Formula	Symmetry	System	Theory	Result	observed
Li8As2Te	#71	-	r2SCAN meta-GGA	m*_DOS,e 0.64 m₀; m*_e along the lightest axis 0.32 m₀; heaviest principal electron mass 0.44 m₀; vertical energy gap from the conduction band edge to the next band up 1.35 eV; DOS effective mass m_d* for holes 1.45 m₀; minimum eigenvalue of the hole effective-mass tensor 0.27 m₀	-
BaMg4SiSb2	#166	-	r2SCAN meta-GGA	calculated VBM–CBM gap 0.7 eV	-
lithium hexafluoroaluminate	#148	-	r2SCAN meta-GGA	density ρ 2.84 g cm⁻³; E_hull (compound itself excluded from the hull) 22 meV/atom; cohesive energy per atom 4.81 eV/atom	-
TiCuGa2 intermetallic	#123	-	r2SCAN+rVV10	E_hull (compound itself excluded from the hull) -31 meV/atom; DOS(E_F) 0.38 per eV per atom	-
lanthanum platinum zinc hydride (LaPt2Zn2H)	#139	-	r2SCAN meta-GGA	calculated VBM–CBM gap 0.0 eV	-
6R-lead(II) iodide	-	carriers: holes	PBEsol, with the gap widened to HSE06's	ε_∞ (scissor-corrected to the HSE06 gap) 5.4; static dielectric constant with the band gap corrected to the HSE06 value 17.3	-
lithium platinum gold hydride (Li4Pt3AuH4)	#123	-	vdW-DF-cx	density ρ 11.37 g cm⁻³; E_hull (compound itself excluded from the hull) 46 meV/atom; DOS(E_F) 0.20 per eV per atom	-
ZnAs2	Pna21	-	r2SCAN+D4	formation energy from the elements -0.2 eV/atom	ZnAs2 (P21/c): formation enthalpy -10 kcal/mol (298 K)
Sr2CaMgSn2 intermetallic	#115	start: r²SCAN	GW (G0W0@r2SCAN)	calculated VBM–CBM gap 0.7 eV	-
Tc4O11F6	P-1	-	r2SCAN+rVV10	calculated Kane energy E_P of the lowest direct interband transition 0.01 eV	-
Ac2SnTe4Se3	P21/m	-	r2SCAN+rVV10	net magnetic moment μ 0.0 μB/atom	-
RbBS4	#15	-	time-dependent LDA	main peak position of the TDDFT energy-loss function 20.8 eV	-
cobalt niobium telluride (CoNbTe2)	#64	-	r2SCAN+rVV10	volume 23 Å³ per atom	volume 22.05 Å³/atom (diffraction)
hexagonal gallium(II) sulfide	-	-	PBEsol, with HSE06's band energies	electron transport lifetime τ_tr 29 fs; electron mobility μ_e along the most favorable axis, from full electron–phonon matrix elements 100 cm² V⁻¹ s⁻¹; m*_DOS (electrons, HSE06 bands) 1.54 m₀; n-type Seebeck coefficient magnitude predicted by that model for 10¹⁸ carriers/cm³ 490 μV/K; n-type weighted mobility μ_n(m_d*/m_0)^(3/2) 180 cm² V⁻¹ s⁻¹; electron mobility along [001] (tetragonal) or [0001] (trigonal or hexagonal) 86 cm² V⁻¹ s⁻¹	-
Sm3NbO7	C2221	-	r2SCAN meta-GGA	density ρ 7.01 g cm⁻³; E_hull (compound itself excluded from the hull) -11 meV/atom	-
CaInF3	R-3c	-	r2SCAN meta-GGA	net magnetic moment μ 0.0 μB/atom	-
NaGa2Al2 intermetallic	#129	-	r2SCAN meta-GGA	density ρ 3.63 g cm⁻³; E_hull (compound itself excluded from the hull) 45 meV/atom; cohesive energy per atom 2.92 eV/atom; DOS(E_F) 0.16 per eV per atom	-
(HF)4(ClF)	#1	-	r2SCAN+D4	density ρ 1.91 g cm⁻³; E_hull (compound itself excluded from the hull) 50 meV/atom	-
sodium auride	#166	-	linear response in PBEsol	electron-phonon interaction constant λ 0.28	-
silver tetrabromomercurate	#111	-	r2SCAN meta-GGA	calculated smallest direct gap 1.49 eV	-
cesium scandium fluoride (CsScF4)	#123	-	r2SCAN meta-GGA	formation energy from the elements -3.9 eV/atom	-
RbCa(N3)2Br	#65	-	r2SCAN meta-GGA	calculated VBM–CBM gap 4.2 eV	-
cubic sodium selenoantimonate	#217	-	r2SCAN+rVV10	minimum optical vibrational frequency 63 1/cm; highest zone-centre phonon wavenumber with the longitudinal-optical (LO) correction 267 1/cm; vibrational frequency of sodium moving in phase with its own copies 124 1/cm	-
Mg2InSbO6	#146	-	r2SCAN meta-GGA	electron Fröhlich coupling constant α 1.38; large-polaron binding energy E_p (electrons) 104.0 meV; high-frequency dielectric constant ε_∞ used in the polaron model 3.71; static relative permittivity ε_s entering the polaron model 10.5; mean longitudinal optical phonon energy ħω_LO 74 meV	-